Relaxed structures from a DFT study of Bi on Si's site in Si2CN4 (Aea2)

They can include metastable forms and reference structures, such as a clean host or a free molecule. Learned potentials proposed many of the starting structures, and made any amorphous part.

A periodic cell (BiC24N96Si47, charge +1), relaxed in r2SCAN:
168
Lattice="0 -13.9259 0 0 0 -14.5487 10.9346 -6.963 -7.2743" pbc="T T T"
C 10.87 -7.287 -21.17
N 10.143 -16.887 -20.999
N 10.808 -20.118 -20.589
Si 7.639 -18.088 -19.379
Si 8.748 -9.796 -19.408
Si 10.358 -16.7 -19.3
N 8.409 -8.158 -19.205
C 8.173 -6.976 -19.172
N 7.944 -5.797 -19.097
C 10.916 -13.919 -18.999
N 10.688 -15.1 -18.934
N 7.523 -10.747 -18.654
N 10.268 -10.139 -18.668
N 8.856 -17.141 -18.602
Si 7.684 -11.117 -16.979
Si 4.939 -9.794 -16.97
Si 10.414 -9.768 -16.987
Si 5.984 -4.165 -16.968
Si 8.692 -16.763 -16.934
N 10.767 -8.135 -16.753
C 10.926 -20.867 -16.746
N 8.276 -15.147 -16.669
C 8.166 -13.946 -16.725
N 8.049 -12.746 -16.724
C 5.417 -6.978 -16.719
N 5.595 -5.788 -16.731
N 5.226 -8.167 -16.643
N 7.494 -17.759 -16.206
N 10.233 -17.085 -16.223
N 6.169 -10.752 -16.229
N 3.427 -10.222 -16.23
N 8.904 -10.147 -16.237
N 4.775 -3.193 -16.214
Si 3.3 -9.835 -14.555
Si 8.746 -9.784 -14.561
Si 7.647 -18.091 -14.53
Si 4.923 -16.743 -14.542
Si 10.387 -16.726 -14.549
Bi 0.386 -11.464 -14.506
Si 6.023 -11.107 -14.55
Si 2.239 -4.219 -14.549
C 2.734 -7.042 -14.351
N 0.024 -1.412 -14.374
N 5.251 -15.106 -14.289
N 10.737 -15.1 -14.274
C 5.441 -13.916 -14.311
C 10.92 -13.909 -14.317
N 5.618 -12.723 -14.275
N 2.769 -8.25 -14.305
N 8.356 -8.164 -14.305
C 8.178 -6.973 -14.291
N 2.689 -5.837 -14.343
N 7.994 -5.784 -14.212
N 6.142 -17.696 -13.783
N 8.868 -17.106 -13.814
N 7.539 -10.762 -13.805
N 4.825 -10.1 -13.808
N 10.262 -10.124 -13.809
N 0.697 -3.963 -13.794
N 3.407 -3.197 -13.795
N 2.23 -10.902 -13.717
Si 8.699 -16.727 -12.151
Si 7.68 -11.096 -12.124
Si 10.421 -9.773 -12.135
Si 4.957 -9.738 -12.126
Si 0.558 -4.174 -12.088
Si 5.984 -4.114 -12.107
Si 3.267 -2.794 -12.127
Si 2.259 -11.114 -12.014
N 2.855 -15.093 -11.915
N 8.29 -15.112 -11.882
C 8.172 -13.912 -11.883
N 5.34 -8.117 -11.878
C 10.921 -6.954 -11.89
C 5.46 -6.919 -11.87
C 2.744 -13.902 -11.781
N 8.051 -12.715 -11.815
N 10.814 -8.154 -11.848
N 5.577 -5.722 -11.796
N 0.206 -5.776 -11.712
N 2.623 -12.713 -11.597
N 7.513 -17.71 -11.366
N 10.231 -17.052 -11.424
N 0.688 -10.729 -11.38
N 6.163 -10.719 -11.381
N 3.445 -10.074 -11.35
N 8.9 -10.121 -11.387
N 2.065 -3.765 -11.368
N 4.786 -3.116 -11.372
Si 10.342 -16.719 -9.754
Si 7.652 -18.087 -9.695
Si 4.942 -16.699 -9.693
Si 0.522 -11.09 -9.689
Si 5.993 -11.071 -9.706
Si 8.754 -9.792 -9.709
Si 3.272 -9.726 -9.673
Si 2.224 -4.105 -9.689
C 5.476 -13.886 -9.451
N 5.325 -15.081 -9.414
N 10.724 -15.14 -9.364
N 0.148 -12.71 -9.406
N 5.631 -12.692 -9.422
N 2.896 -8.111 -9.388
N 8.49 -8.15 -9.405
C 8.251 -6.969 -9.441
C 2.757 -6.914 -9.427
N 8.043 -5.78 -9.399
N 2.62 -5.718 -9.403
N 2.042 -10.709 -8.956
N 7.505 -10.706 -8.957
N 10.244 -10.261 -8.965
N 0.701 -3.758 -8.957
N 6.15 -17.69 -8.945
N 8.894 -17.147 -8.921
N 4.788 -10.099 -8.943
N 3.426 -3.119 -8.948
Si 8.63 -16.694 -7.27
Si 2.198 -11.081 -7.282
Si 7.648 -11.086 -7.291
Si 10.422 -9.992 -7.294
Si 4.938 -9.758 -7.267
Si 0.542 -4.131 -7.286
Si 5.969 -4.136 -7.271
Si 3.265 -2.779 -7.27
N 8.12 -15.114 -7.08
C 8.086 -13.908 -7.091
N 2.874 -15.092 -6.978
C 2.727 -13.897 -7.028
N 2.579 -12.701 -7.014
N 8.038 -12.71 -7.048
N 5.325 -8.146 -6.963
C 5.442 -6.948 -7.026
N 0.166 -5.754 -7.024
N 5.561 -5.75 -7.025
N 7.496 -17.746 -6.516
N 0.68 -10.728 -6.535
N 6.152 -10.735 -6.523
N 8.904 -10.179 -6.532
N 3.418 -10.113 -6.533
N 2.059 -3.775 -6.54
N 4.78 -3.14 -6.521
Si 0.51 -11.104 -4.868
Si 3.269 -9.774 -4.859
Si 2.215 -4.155 -4.874
Si 4.931 -16.729 -4.841
Si 6.002 -11.099 -4.848
N 5.289 -15.105 -4.554
C 5.455 -13.913 -4.598
N 0.092 -12.715 -4.588
N 5.613 -12.717 -4.577
C 2.712 -6.98 -4.61
N 2.59 -5.782 -4.62
N 2.826 -8.18 -4.533
N 6.135 -17.703 -4.088
N 2.074 -10.815 -4.149
N 4.785 -10.124 -4.103
N 0.699 -3.798 -4.12
N 3.419 -3.191 -4.101
Si 2.244 -11.179 -2.486
Si 0.567 -4.187 -2.46
Si 3.271 -2.854 -2.427
N 2.909 -15.14 -2.194
C 0.031 -6.998 -2.184
N 0.281 -5.827 -2.205
C 2.678 -13.969 -2.133
N 2.411 -12.79 -1.99
N 0.663 -10.796 -1.913
N 2.052 -3.804 -1.667

A periodic cell (BiC24N96Si47, charge -1), relaxed in r2SCAN:
168
Lattice="0 -13.9259 0 0 0 -14.5487 10.9346 -6.963 -7.2743" pbc="T T T"
N 10.859 -8.2 -21.557
N 10.18 -17.116 -21.032
C 10.906 -7.406 -20.59
Si 7.643 -18.092 -19.406
Si 10.398 -16.795 -19.392
Si 8.722 -9.798 -19.411
C 8.111 -7 -19.168
N 7.886 -5.816 -19.152
N 10.721 -15.152 -19.085
C 10.901 -13.962 -19.11
N 8.285 -8.193 -19.128
N 7.518 -10.787 -18.66
N 10.244 -10.148 -18.669
N 8.879 -17.172 -18.629
Si 8.72 -16.774 -16.975
Si 7.673 -11.127 -16.983
Si 4.934 -9.787 -16.971
Si 10.395 -9.766 -16.997
Si 5.976 -4.142 -16.98
N 8.333 -15.146 -16.718
C 8.187 -13.949 -16.741
N 8.038 -12.753 -16.702
N 5.278 -8.155 -16.692
N 10.754 -8.144 -16.728
C 5.435 -6.96 -16.733
N 5.585 -5.764 -16.711
N 7.491 -17.728 -16.225
N 10.241 -17.105 -16.23
N 6.163 -10.752 -16.235
N 3.435 -10.2 -16.237
N 8.886 -10.147 -16.24
N 4.764 -3.168 -16.228
Si 7.647 -18.068 -14.553
Si 10.39 -16.736 -14.563
Bi 0.308 -11.898 -14.589
Si 5.993 -11.101 -14.556
Si 8.725 -9.776 -14.569
Si 2.188 -4.226 -14.56
Si 4.902 -16.75 -14.549
Si 3.214 -9.904 -14.544
N 5.24 -15.116 -14.272
N 10.742 -15.101 -14.303
C 5.43 -13.924 -14.312
C 10.906 -13.908 -14.327
N 5.619 -12.733 -14.295
N 2.759 -8.275 -14.296
N 8.335 -8.154 -14.306
C 2.672 -7.071 -14.346
C 8.176 -6.96 -14.319
N 2.584 -5.862 -14.343
N 8.013 -5.766 -14.269
N 6.138 -17.697 -13.801
N 8.868 -17.094 -13.823
N 2.157 -10.994 -13.76
N 7.514 -10.746 -13.812
N 4.789 -10.116 -13.819
N 10.24 -10.116 -13.811
N 0.665 -3.896 -13.816
N 3.397 -3.235 -13.806
N 0.037 -13.454 -12.541
Si 8.715 -16.716 -12.152
Si 2.246 -11.171 -12.074
Si 7.673 -11.079 -12.131
Si 4.929 -9.761 -12.143
Si 10.397 -9.744 -12.136
Si 0.513 -4.193 -12.129
Si 5.981 -4.122 -12.124
Si 3.231 -2.821 -12.142
C 10.907 -20.843 -11.907
N 2.853 -15.119 -11.914
N 8.295 -15.098 -11.907
C 8.175 -13.899 -11.912
N 8.049 -12.702 -11.859
N 5.318 -8.135 -11.883
N 10.76 -8.115 -11.886
C 5.466 -6.941 -11.895
C 2.788 -13.922 -11.772
N 0.139 -5.803 -11.788
N 5.616 -5.745 -11.844
N 2.756 -12.728 -11.574
N 7.502 -17.684 -11.387
N 10.236 -17.029 -11.425
N 0.717 -10.75 -11.359
N 6.156 -10.724 -11.389
N 3.425 -10.099 -11.38
N 8.887 -10.107 -11.383
N 2.028 -3.801 -11.384
N 4.756 -3.157 -11.387
Si 7.654 -18.036 -9.708
Si 4.905 -16.713 -9.715
Si 10.394 -16.706 -9.729
Si 0.539 -11.111 -9.696
Si 6.013 -11.083 -9.714
Si 3.271 -9.763 -9.707
Si 8.738 -9.749 -9.701
Si 2.186 -4.137 -9.706
N 5.212 -15.075 -9.466
N 10.639 -15.055 -9.467
C 0 -13.914 -9.455
C 5.457 -13.894 -9.477
C 10.856 -13.874 -9.486
N 8.326 -8.129 -9.469
C 8.165 -6.936 -9.479
N 0.179 -12.726 -9.351
N 5.703 -12.717 -9.427
N 2.911 -8.138 -9.409
C 2.739 -6.947 -9.445
N 2.57 -5.754 -9.412
N 8 -5.742 -9.429
N 6.138 -17.658 -8.962
N 2.053 -10.724 -8.951
N 7.52 -10.717 -8.959
N 4.79 -10.128 -8.965
N 10.25 -10.095 -8.956
N 0.674 -3.771 -8.96
N 3.399 -3.164 -8.958
N 8.892 -17.117 -8.95
Si 8.723 -16.744 -7.265
Si 2.206 -11.081 -7.281
Si 7.673 -11.103 -7.288
Si 4.95 -9.765 -7.295
Si 10.423 -9.788 -7.262
Si 0.517 -4.128 -7.286
Si 5.971 -4.117 -7.291
Si 3.242 -2.797 -7.284
C 8.162 -13.928 -7.07
C 5.449 -6.941 -7.08
N 5.566 -5.742 -7.074
N 2.858 -15.102 -7.014
N 8.288 -15.125 -7.049
C 2.721 -13.903 -7.041
N 2.586 -12.706 -7.003
N 8.022 -12.731 -7.032
N 5.326 -8.139 -7.031
N 0.132 -5.75 -7.016
N 3.433 -10.107 -6.552
N 7.481 -17.716 -6.533
N 0.687 -10.72 -6.541
N 6.158 -10.735 -6.537
N 8.89 -10.161 -6.531
N 2.032 -3.774 -6.533
N 4.755 -3.153 -6.533
Si 4.92 -16.732 -4.854
Si 0.525 -11.062 -4.86
Si 5.998 -11.098 -4.863
Si 3.287 -9.763 -4.878
Si 2.185 -4.129 -4.856
N 5.28 -15.104 -4.59
C 5.434 -13.91 -4.625
N 0.113 -12.684 -4.597
N 5.58 -12.714 -4.599
N 2.883 -8.146 -4.593
C 2.714 -6.952 -4.623
N 2.539 -5.76 -4.594
N 2.091 -10.775 -4.182
N 6.134 -17.693 -4.102
N 4.798 -10.108 -4.113
N 0.679 -3.745 -4.108
N 3.408 -3.173 -4.105
Si 2.188 -11.084 -2.491
Si 0.514 -4.11 -2.431
Si 3.247 -2.82 -2.426
N 2.891 -15.111 -2.193
C 2.67 -13.926 -2.196
N 0.115 -5.722 -2.174
N 2.431 -12.742 -2.133
N 0.707 -10.668 -1.851
N 2.039 -3.798 -1.68

A periodic cell (BiC24N96Si47, charge -3), relaxed in r2SCAN with forces of up to 0.11 eV/Å left:
168
Lattice="0 -13.9259 0 0 0 -14.5487 10.9346 -6.963 -7.2743" pbc="T T T"
N 10.693 -8.197 -21.497
N 10.197 -17.18 -21.03
Si 7.657 -18.101 -19.384
Si 10.404 -16.783 -19.417
Si 8.729 -9.8 -19.416
N 10.735 -15.143 -19.112
C 10.918 -13.953 -19.149
N 8.338 -8.178 -19.115
C 8.136 -6.987 -19.099
N 7.907 -5.806 -18.974
N 10.238 -10.165 -18.652
N 8.89 -17.148 -18.626
N 7.513 -10.765 -18.646
Si 8.737 -16.746 -16.975
Si 7.654 -11.094 -16.963
Si 4.917 -9.764 -16.987
Si 10.392 -9.779 -16.992
Si 5.992 -4.127 -16.957
N 5.318 -8.133 -16.765
C 10.926 -20.878 -16.74
N 8.374 -15.108 -16.721
C 8.201 -13.915 -16.731
N 8.029 -12.722 -16.679
N 10.765 -8.146 -16.741
C 5.46 -6.938 -16.734
N 5.623 -5.745 -16.659
N 3.429 -10.154 -16.271
N 7.512 -17.684 -16.211
N 10.254 -17.092 -16.221
N 6.145 -10.719 -16.229
N 8.882 -10.122 -16.225
N 4.782 -3.147 -16.231
C 1.9 -7.058 -15.003
Si 4.872 -16.712 -14.554
Bi 0.443 -11.926 -14.552
Si 3.099 -9.666 -14.605
Si 8.719 -9.735 -14.553
N 2.345 -8.231 -14.645
Si 2.16 -4.3 -14.627
Si 7.664 -17.999 -14.531
Si 10.416 -16.723 -14.549
Si 5.921 -11.005 -14.542
N 2.39 -5.923 -14.538
N 10.806 -15.091 -14.327
N 5.142 -15.039 -14.299
C 10.93 -13.894 -14.33
C 5.343 -13.845 -14.305
N 5.539 -12.65 -14.255
N 8.372 -8.093 -14.325
C 8.189 -6.9 -14.312
N 8.011 -5.709 -14.244
N 4.757 -9.936 -13.853
N 6.162 -17.587 -13.8
N 8.903 -17.05 -13.797
N 7.478 -10.682 -13.82
N 10.232 -10.096 -13.793
N 0.687 -3.805 -13.795
N 3.401 -3.29 -13.813
N 2.23 -10.865 -13.748
Si 4.892 -9.666 -12.163
Si 3.23 -2.849 -12.166
Si 8.767 -16.644 -12.116
Si 2.255 -11.106 -12.108
Si 7.641 -11.017 -12.141
Si 10.415 -9.768 -12.096
Si 0.525 -4.174 -12.145
Si 6.008 -4.047 -12.133
C 10.92 -20.852 -11.897
N 2.847 -15.138 -11.936
N 8.338 -15.02 -11.947
C 8.175 -13.83 -11.918
N 7.981 -12.642 -11.855
N 10.827 -8.133 -11.86
C 5.434 -6.864 -11.892
N 5.657 -5.681 -11.914
C 2.702 -13.942 -11.849
N 5.221 -8.047 -11.79
N 0.142 -5.793 -11.818
N 2.544 -12.753 -11.697
N 7.515 -17.586 -11.387
N 10.278 -16.954 -11.371
N 0.705 -10.76 -11.368
N 6.13 -10.633 -11.407
N 8.876 -10.083 -11.391
N 2.031 -3.799 -11.366
N 4.756 -3.132 -11.378
N 3.433 -10.109 -11.342
Si 7.701 -18.023 -9.73
Si 4.931 -16.713 -9.704
Si 0.538 -11.098 -9.699
Si 5.984 -11.051 -9.745
Si 3.265 -9.759 -9.682
Si 8.744 -9.775 -9.697
N 7.955 -5.771 -9.693
Si 2.19 -4.129 -9.695
Si 10.506 -16.601 -9.616
C 8.164 -6.952 -9.584
C 5.429 -13.881 -9.515
N 5.579 -12.686 -9.547
N 8.351 -8.142 -9.472
N 5.266 -15.075 -9.427
N 0.151 -12.721 -9.397
N 2.87 -8.141 -9.381
C 2.715 -6.946 -9.422
N 2.556 -5.751 -9.388
N 6.168 -17.669 -8.963
N 7.49 -10.732 -8.972
N 10.224 -10.208 -8.955
N 8.923 -17.107 -8.946
N 2.048 -10.738 -8.939
N 4.782 -10.108 -8.947
N 0.677 -3.76 -8.942
N 3.416 -3.164 -8.95
Si 8.752 -16.788 -7.263
Si 2.197 -11.086 -7.261
Si 7.656 -11.146 -7.303
Si 4.958 -9.773 -7.274
Si 10.403 -9.823 -7.277
Si 0.508 -4.107 -7.265
Si 5.999 -4.133 -7.292
Si 3.255 -2.814 -7.271
C 8.167 -13.973 -7.075
N 7.962 -12.783 -7.078
C 5.479 -6.958 -7.063
N 9.147 -6.301 -7.058
N 5.574 -5.758 -7.08
N 8.333 -15.161 -6.997
N 2.887 -15.108 -7.012
C 2.731 -13.912 -7.037
N 2.576 -12.717 -7.006
N 5.366 -8.158 -6.99
C 9.828 -7.285 -7.019
N 0.12 -5.732 -7.011
N 3.431 -10.114 -6.55
N 7.48 -17.715 -6.503
N 6.146 -10.776 -6.534
N 0.686 -10.724 -6.515
N 8.867 -10.213 -6.525
N 2.025 -3.763 -6.521
N 4.766 -3.183 -6.534
Si 4.931 -16.753 -4.858
Si 6 -11.109 -4.853
Si 3.28 -9.772 -4.872
Si 0.509 -11.044 -4.812
Si 2.176 -4.14 -4.837
N 5.315 -15.12 -4.64
C 5.462 -13.926 -4.631
N 0.08 -12.686 -4.618
N 5.607 -12.729 -4.565
N 2.896 -8.152 -4.61
C 2.738 -6.957 -4.636
N 2.602 -5.761 -4.63
N 2.091 -10.781 -4.169
N 6.143 -17.7 -4.087
N 4.797 -10.118 -4.127
N 0.66 -3.826 -4.091
N 3.415 -3.174 -4.119
Si 2.213 -11.097 -2.476
Si 0.534 -4.277 -2.378
Si 3.26 -2.803 -2.44
N 3.038 -15.07 -2.281
C 2.817 -13.893 -2.234
N 2.612 -12.711 -2.123
N 0.304 -5.859 -2.041
N 0.646 -10.916 -1.901
N 0.06 -8.157 -1.882
N 2.026 -3.67 -1.694
C 0.65 -7.029 -1.551

A periodic cell (BiC24N96Si47, charge -2, atomic moments summing to 0.7 μB), relaxed in r2SCAN:
168
Lattice="0 -13.9259 0 0 0 -14.5487 10.9346 -6.963 -7.2743" pbc="T T T"
N 10.877 -8.222 -21.529
N 10.189 -17.17 -21.051
C 10.849 -7.501 -20.491
N 10.839 -20.578 -19.652
Si 7.645 -18.112 -19.412
Si 10.41 -16.82 -19.431
Si 8.716 -9.817 -19.406
C 8.069 -7.031 -19.172
N 7.851 -5.846 -19.158
N 10.691 -15.153 -19.135
C 10.903 -13.969 -19.123
N 8.209 -8.23 -19.127
N 10.243 -10.15 -18.664
N 8.891 -17.204 -18.636
N 7.528 -10.822 -18.648
Si 8.735 -16.787 -16.99
Si 7.676 -11.135 -16.966
Si 4.935 -9.787 -16.965
Si 10.397 -9.753 -16.998
Si 5.98 -4.142 -16.975
N 8.347 -15.15 -16.755
C 8.198 -13.955 -16.739
N 8.044 -12.759 -16.661
N 5.323 -8.158 -16.71
N 10.735 -8.128 -16.721
C 5.457 -6.961 -16.736
N 5.59 -5.762 -16.705
N 7.497 -17.722 -16.225
N 10.249 -17.111 -16.229
N 6.167 -10.751 -16.223
N 3.43 -10.155 -16.233
N 8.892 -10.145 -16.233
N 4.769 -3.165 -16.226
Si 4.902 -16.706 -14.554
Si 10.391 -16.727 -14.566
Si 8.741 -9.759 -14.563
Si 7.643 -18.047 -14.548
Si 6.012 -11.065 -14.535
Si 3.237 -9.841 -14.528
Si 2.21 -4.181 -14.545
N 2.892 -8.171 -14.357
C 2.782 -6.977 -14.351
N 5.272 -15.077 -14.307
N 10.738 -15.084 -14.324
C 5.451 -13.883 -14.308
C 10.906 -13.892 -14.338
N 5.643 -12.695 -14.251
N 8.354 -8.131 -14.321
C 8.177 -6.939 -14.314
N 2.699 -5.767 -14.291
N 7.997 -5.748 -14.244
N 6.131 -17.664 -13.807
N 8.869 -17.077 -13.825
N 7.544 -10.731 -13.799
N 10.254 -10.094 -13.8
N 4.841 -10.049 -13.819
N 0.672 -3.917 -13.807
N 3.389 -3.14 -13.806
N 2.167 -10.818 -13.749
Si 8.713 -16.694 -12.153
Si 2.251 -11.083 -12.129
Si 7.689 -11.054 -12.117
Si 4.943 -9.724 -12.135
Si 10.414 -9.728 -12.122
Si 0.523 -4.201 -12.119
Si 5.969 -4.085 -12.132
Si 3.227 -2.759 -12.134
N 8.299 -15.069 -11.932
C 8.187 -13.871 -11.903
N 10.808 -8.106 -11.868
C 5.465 -6.902 -11.884
N 5.583 -5.702 -11.856
N 2.86 -15.076 -11.844
C 2.772 -13.868 -11.786
N 8.072 -12.672 -11.816
N 5.349 -8.1 -11.847
N 0.169 -5.811 -11.76
N 2.724 -12.672 -11.65
N 7.489 -17.652 -11.397
N 10.227 -17.017 -11.423
N 0.73 -10.727 -11.351
N 6.173 -10.692 -11.382
N 8.9 -10.077 -11.37
N 2.036 -3.772 -11.383
N 4.754 -3.116 -11.386
N 3.454 -10.066 -11.348
Si 7.64 -18.031 -9.724
Si 10.399 -16.758 -9.71
Si 4.911 -16.691 -9.711
Si 0.563 -11.1 -9.7
Si 6.013 -11.06 -9.712
Si 3.289 -9.737 -9.687
Si 8.75 -9.748 -9.68
Si 2.192 -4.109 -9.706
C 5.454 -13.876 -9.475
C 10.913 -13.924 -9.469
N 5.637 -12.687 -9.454
C 8.152 -6.942 -9.494
N 7.928 -5.76 -9.53
N 5.274 -15.067 -9.432
N 10.731 -15.112 -9.431
C 0.013 -13.902 -9.45
N 2.931 -8.108 -9.374
N 8.358 -8.128 -9.413
C 2.753 -6.917 -9.427
N 2.582 -5.723 -9.406
N 0.225 -12.721 -9.33
N 6.126 -17.663 -8.969
N 8.863 -17.1 -8.97
N 7.528 -10.73 -8.953
N 0.68 -3.75 -8.956
N 3.4 -3.127 -8.957
N 2.066 -10.698 -8.936
N 4.81 -10.098 -8.943
N 10.256 -10.132 -8.94
Si 8.74 -16.79 -7.265
Si 2.211 -11.056 -7.268
Si 7.677 -11.132 -7.283
Si 4.967 -9.76 -7.27
Si 0.521 -4.109 -7.284
Si 5.963 -4.119 -7.298
Si 3.245 -2.778 -7.279
Si 10.433 -9.805 -7.248
C 8.163 -13.963 -7.073
C 5.45 -6.942 -7.058
N 5.526 -5.74 -7.085
N 8.306 -15.156 -7.045
N 2.862 -15.082 -7.002
C 2.723 -13.883 -7.027
N 8.004 -12.765 -7.046
N 2.586 -12.687 -6.987
N 5.364 -8.143 -6.974
N 0.135 -5.733 -7.019
N 7.467 -17.734 -6.536
N 6.165 -10.753 -6.526
N 0.693 -10.692 -6.531
N 8.897 -10.195 -6.522
N 3.446 -10.097 -6.537
N 2.035 -3.757 -6.533
N 4.756 -3.149 -6.532
Si 4.924 -16.743 -4.851
Si 3.299 -9.759 -4.86
Si 2.186 -4.123 -4.858
Si 6.006 -11.114 -4.85
Si 0.532 -11.037 -4.846
N 5.286 -15.117 -4.584
C -0.001 -13.868 -4.632
C 5.436 -13.922 -4.618
N 0.125 -12.671 -4.62
N 5.577 -12.727 -4.592
N 2.941 -8.127 -4.587
C 2.741 -6.941 -4.625
N 2.541 -5.752 -4.609
N 2.083 -10.726 -4.155
N 6.138 -17.703 -4.1
N 4.809 -10.124 -4.105
N 0.679 -3.757 -4.101
N 3.411 -3.177 -4.104
Si 2.193 -11.086 -2.457
Si 0.525 -4.141 -2.423
Si 3.249 -2.817 -2.425
N 2.598 -12.733 -2.257
N 2.892 -15.123 -2.173
C 2.745 -13.925 -2.243
N 0.152 -5.764 -2.182
N 0.655 -10.82 -1.875
N 2.044 -3.797 -1.676
Bi 0.091 -12.145 -0.132

A periodic cell (BiC12N48Si23, charge +1), relaxed in r2SCAN with forces of up to 0.34 eV/Å left:
84
Lattice="10.9346 0 0 5.4673 -6.963 -7.2743 5.4673 6.963 -7.2743" pbc="T T T"
C 16.34 0.051 -14.362
C 10.895 -0.317 -13.866
N 10.796 0.784 -13.305
N 13.723 -1.147 -11.969
N 19.319 -1.19 -11.943
C 19.09 -0.006 -11.92
C 13.671 0.049 -11.815
N 18.853 1.172 -11.846
N 13.603 1.239 -11.604
Si 7.742 -4.207 -9.793
Si 15.864 -2.748 -9.781
Si 16.946 2.808 -9.759
Si 13.182 -4.105 -9.717
Si 10.426 -2.797 -9.735
Si 11.475 2.843 -9.73
Si 8.711 4.092 -9.709
Si 14.233 4.198 -9.697
N 10.698 -1.158 -9.456
C 10.917 0.028 -9.493
C 16.442 -0.002 -9.486
N 11.127 1.215 -9.464
N 16.538 1.192 -9.531
N 16.346 -1.201 -9.369
N 17.084 -3.85 -9.231
N 11.664 -3.741 -8.982
N 8.917 -3.233 -8.992
N 14.397 -3.124 -8.96
N 7.514 3.109 -8.961
N 12.985 3.236 -8.99
N 15.737 3.747 -8.98
N 10.245 3.804 -8.987
Bi 5.868 -4.496 -7.271
Si 11.48 -4.113 -7.308
Si 8.776 -2.86 -7.313
Si 14.133 -2.717 -7.299
Si 7.713 2.728 -7.291
Si 13.129 2.881 -7.318
Si 15.915 3.964 -7.307
Si 10.389 4.185 -7.319
N 11.034 -5.717 -7.06
N 8.206 -1.292 -7.066
N 13.605 -1.147 -7.083
C 8.199 -0.084 -7.09
C 13.554 0.059 -7.092
N 8.184 1.122 -7.057
N 5.566 5.56 -7.072
N 10.694 5.823 -7.059
N 13.48 1.256 -7.04
N 13.012 -3.807 -6.565
N 10.31 -3.08 -6.562
N 11.633 3.26 -6.565
N 8.877 3.787 -6.572
N 14.389 3.791 -6.562
N 7.722 -3.95 -6.482
N 15.649 -2.929 -6.493
N 6.168 2.988 -6.543
Si 13.136 -4.15 -4.88
Si 10.443 -2.736 -4.877
Si 11.459 2.888 -4.898
Si 8.714 4.199 -4.911
Si 14.24 4.153 -4.894
Si 7.757 -4.131 -4.775
Si 4.923 -2.762 -4.793
Si 6.038 2.791 -4.836
C 10.916 0.086 -4.651
N 10.831 -1.116 -4.609
N 10.994 1.29 -4.627
C 5.458 0.023 -4.451
N 5.218 -1.156 -4.418
N 5.686 1.203 -4.398
N 13.028 3.141 -4.178
N 10.261 3.925 -4.188
N 6.182 -3.755 -4.141
N 11.636 -3.741 -4.138
N 3.428 -3.229 -4.097
N 8.925 -3.064 -4.107
N 7.554 3.193 -4.12
N 4.823 3.814 -4.145
N 2.819 -1.243 -2.229
C 2.671 -0.055 -2.183
N 8.459 -1.137 -2.089
C 8.29 0.055 -2.149
N 2.482 1.14 -2.058
N 8.149 1.254 -2.127
